Calculated properties

Task: estimate the DFT (LDA) result for CaZn₂Sb₂ (P-3m1).
Answer: atomic volume 24.0 Å3/atom
When it is measured, the volume is 25.50 Å³/atom (diffraction).

Q: What does DFT-PBEsol give for B2 BePd (Pm-3m)?
A: The density of states N(E) averaged over approximately EF ± 0.2 eV is 0.401 states/eV per atom, the avg. Fermi velocity vF is 6.019 10⁵ m/s, the Hill-averaged shear modulus GH is 71.92 GPa, the modulus of elasticity (Hill average) is 191.9 GPa, the elastic constant C11 is 262.3 GPa and the elastic constant C12 is 157.6 GPa.